DFT results

PBEsol gives CaIn₂Te₄ [No. 82] a ρ of 5.326 g cm⁻³, an avg. NN distance r_NN of 2.843 Å, a cell parameter a of 7.287 Å, a lattice constant c of 9.162 Å and a mean Ca-site bond distance (CN = 4) of 3.187 Å.

r²SCAN+D3(BJ) predicts that ordered Ta₃Te₁.₅S₀.₅ [No. 38] has a ρ of 11.66 g cm⁻³, an avg. NN distance r_NN of 2.743 Å, a cell parameter a of 4.822 Å, a b of 4.826 Å, a lattice constant c of 18.36 Å and a mean bond length at the Te site for 5-fold coordination of 2.914 Å.

r²SCAN gives Y₆AlGaSe₄ [No. 12] a ρ of 5.258 g cm⁻³, an avg. NN distance r_NN of 2.901 Å, a cell parameter a of 7.083 Å, a b of 12.76 Å, a lattice constant c of 7.091 Å and a β angle of the conventional unit cell of 111.2 deg.

HSE06 predicts that Sr₂CdP₂ [No. 36] has a ρ of 4.290 g cm⁻³, an avg. NN distance r_NN of 2.800 Å, a cell parameter a of 4.338 Å, a b of 16.54 Å, a lattice constant c of 7.545 Å and an average distance from the P site to its first coordination shell of 2.975 Å. In the lab, it shows a = 4.326 Å (single crystal, 200 K, single-crystal X-ray diffraction, on the paper's own axes).

r²SCAN predicts that Rh₂ZnAl [No. 225] (+1% uniaxial deformation along [001]) has a ρ of 9.337 g cm⁻³, an avg. NN distance r_NN of 2.583 Å, a shortest bond length from Al to its first coordination sphere of 2.583 Å, a distance from aluminum to the furthest atom in its first coordination sphere of 2.583 Å and a mean transverse strain ε_trans of -0.309 %.

r²SCAN gives MnPb2 [I4/mcm] (remark: not the ground state) a ρ of 10.41 g cm⁻³, an avg. NN distance r_NN of 3.005 Å, a cell parameter a of 7.140 Å, a lattice constant c of 5.875 Å and a mean Pb-site bond distance (CN = 15) of 3.498 Å.

r²SCAN gives Y₂Zr₂GeSi [No. 99] a ρ of 5.535 g cm⁻³, an avg. NN distance r_NN of 2.957 Å, a cell parameter a of 4.190 Å, a lattice constant c of 7.875 Å and a mean Zr-site bond distance (CN = 8) of 2.946 Å.

r²SCAN predicts that LaYSn₂ [No. 123] has a ρ of 6.709 g cm⁻³, an avg. NN distance r_NN of 3.205 Å, a cell parameter a of 4.064 Å, a lattice constant c of 6.972 Å and a mean Sn-site bond distance (CN = 13) of 3.546 Å.

r²SCAN gives ordered Cd₀.₄Zn₀.₆Te [No. 119] a ρ of 5.650 g cm⁻³, an avg. NN distance r_NN of 2.695 Å, a cell parameter a of 4.433 Å, a lattice constant c of 31.68 Å and a mean Cd-site bond distance (CN = 4) of 2.817 Å.

rVV10 gives Ti₂SSeTe₂ [No. 156] a ρ of 5.136 g cm⁻³, an avg. NN distance r_NN of 2.605 Å, a cell parameter a of 3.657 Å, a lattice constant c of 12.89 Å and an average distance from the Ti site to its first coordination shell of 2.602 Å.

r²SCAN+D3(BJ) gives Au₂InGaTe₄ [No. 1] a ρ of 7.394 g cm⁻³, an avg. NN distance r_NN of 2.614 Å, a cell parameter a of 4.391 Å, a b of 7.665 Å, a mean bond length at the Ga site for 5-fold coordination of 2.615 Å and a mean bond length at the In site for 5-fold coordination of 2.896 Å.

r²SCAN predicts that BeZn₃STe₃ [No. 160] has a ρ of 5.194 g cm⁻³, an avg. NN distance r_NN of 2.458 Å, a cell parameter a of 4.123 Å, a lattice constant c of 40.38 Å and a mean Be-site bond distance (CN = 4) of 2.486 Å.

PBEsol gives BeInAlTeSe₃ [No. 1] a ρ of 4.847 g cm⁻³, an avg. NN distance r_NN of 2.349 Å, a cell parameter a of 5.686 Å, a b of 5.713 Å, a lattice constant c of 6.665 Å and a mean bond length at the Se site for 3-fold coordination of 2.423 Å.

r²SCAN predicts that Sc₂Pd₂AgAu [No. 38] has a ρ of 9.561 g cm⁻³, an avg. NN distance r_NN of 2.798 Å, a mean bond length at the Ag site for 10-fold coordination of 2.886 Å and a mean bond length at the Au site for 10-fold coordination of 2.887 Å.

r²SCAN gives CaRhP [No. 109] a ρ of 5.055 g cm⁻³, an avg. NN distance r_NN of 2.518 Å, a cell parameter a of 4.146 Å, a lattice constant c of 13.30 Å and a mean Rh-site bond distance (CN = 3) of 2.307 Å.

r²SCAN predicts that SrAu₂MgGe [No. 44] has a ρ of 8.645 g cm⁻³, an avg. NN distance r_NN of 2.751 Å, a cell parameter a of 4.194 Å, a b of 4.454 Å, a lattice constant c of 11.90 Å and a mean Mg-site bond distance (CN = 4) of 2.747 Å.

PBEsol gives Ag₂In₂SnSb [No. 115] a ρ of 7.763 g cm⁻³, an avg. NN distance r_NN of 2.872 Å, a cell parameter a of 4.707 Å, a lattice constant c of 6.620 Å and a mean Ag-site bond distance (CN = 8) of 2.877 Å.

r²SCAN predicts that LiMgGaO₃ [No. 44] has a ρ of 4.676 g cm⁻³, an avg. NN distance r_NN of 2.021 Å, a cell parameter a of 2.925 Å, a b of 4.078 Å, a lattice constant c of 8.870 Å and a mean Ga-site bond distance (CN = 6) of 2.016 Å.

r²SCAN gives CsLiPdH2 [I4mm] a ρ of 4.165 g cm⁻³, an avg. NN distance r_NN of 2.099 Å, a cell parameter a of 3.676 Å, a lattice constant c of 14.65 Å and a mean Li-site bond distance (CN = 10) of 2.893 Å.

HSE06 predicts that CsKNaLuF₆ [No. 82] has a ρ of 4.549 g cm⁻³, an avg. NN distance r_NN of 2.322 Å, a cell parameter a of 6.271 Å, a lattice constant c of 8.985 Å, a mean bond length at the K site for 8-fold coordination of 2.987 Å and a mean bond length at the Cs site for 8-fold coordination of 3.095 Å.

r²SCAN+D3(BJ) predicts that Ca₄O₄Br₃Cl [No. 8] has a ρ of 3.296 g cm⁻³, an avg. NN distance r_NN of 2.228 Å, a cell parameter a of 18.67 Å, a b of 4.417 Å, a lattice constant c of 6.260 Å and a β angle of the conventional unit cell of 102.9 deg.

HSE06 predicts that NaTaF6 [Fm-3m] has a ρ of 3.547 g cm⁻³, an avg. NN distance r_NN of 1.955 Å and a cell parameter a of 8.413 Å. Experimentally, it has a = 8.28 Å (powder X-ray diffraction).

r²SCAN gives ordered Ta₀.₅Nb₀.₅Co₃ [No. 225] ((110) in-plane biaxial strain of +2%) a ρ of 10.85 g cm⁻³, an avg. NN distance r_NN of 2.517 Å, a shortest bond length from Nb to its first coordination sphere of 2.517 Å, a distance from niobium to the furthest atom in its first coordination sphere of 2.597 Å and an out-of-plane strain normal to (110) of -1.149 %.

r²SCAN gives Sr2RhGa [R3m] a ρ of 4.381 g cm⁻³, an avg. NN distance r_NN of 2.869 Å, a cell parameter a of 4.293 Å and a mean Rh-site bond distance (CN = 3) of 2.479 Å.

r²SCAN gives Na₂Al₂P₂S [No. 12] a ρ of 2.164 g cm⁻³, an avg. NN distance r_NN of 2.464 Å, a cell parameter a of 13.06 Å, a b of 3.830 Å, a lattice constant c of 6.975 Å and a β angle of the conventional unit cell of 121.4 deg.

r²SCAN gives Ta₂VIr₃Rh₃Zn₃ [No. 44] a ρ of 14.50 g cm⁻³, an avg. NN distance r_NN of 2.635 Å, a cell parameter a of 4.073 Å, a b of 12.20 Å, a lattice constant c of 6.892 Å and a mean bond length at the Ta site for 12-fold coordination of 2.751 Å.

PBEsol predicts that GaZn₅ [No. 164] has a ρ of 7.463 g cm⁻³, an avg. NN distance r_NN of 2.674 Å, a cell parameter a of 2.812 Å, a lattice constant c of 12.88 Å and a mean Zn-site bond distance (CN = 12) of 2.747 Å.

r²SCAN+rVV10 gives Pb₂S₃ [No. 12] a ρ of 6.304 g cm⁻³, an avg. NN distance r_NN of 2.565 Å, a cell parameter a of 7.507 Å, a b of 4.272 Å, a lattice constant c of 8.905 Å and a β angle of the conventional unit cell of 109.6 deg.

r²SCAN gives In₅AlSb₆ [No. 156] a ρ of 5.388 g cm⁻³, an avg. NN distance r_NN of 2.793 Å, a cell parameter a of 4.577 Å, a lattice constant c of 22.62 Å and an average distance from the Sb site to its first coordination shell of 2.810 Å.

HSE06 predicts that Ba₂TaNO₃ [No. 63] has a ρ of 7.582 g cm⁻³, an avg. NN distance r_NN of 2.230 Å, a cell parameter a of 13.35 Å, a b of 5.848 Å, a lattice constant c of 5.810 Å and a mean Ba-site bond distance (CN = 8) of 2.830 Å.

PBEsol gives MoNiAl₂ [No. 225] ((001) in-plane biaxial strain of +3%) a ρ of 6.322 g cm⁻³, an avg. NN distance r_NN of 2.613 Å, a shortest bond length from Mo to its first coordination sphere of 2.613 Å, a distance from molybdenum to the furthest atom in its first coordination sphere of 2.613 Å and an out-of-plane strain normal to (001) of -3.100 %.

rVV10 predicts that TiMo₂S₄Se₂ [No. 164] has a ρ of 4.939 g cm⁻³, an avg. NN distance r_NN of 2.475 Å, a cell parameter a of 3.357 Å, a lattice constant c of 18.12 Å and a mean Mo-site bond distance (CN = 6) of 2.525 Å.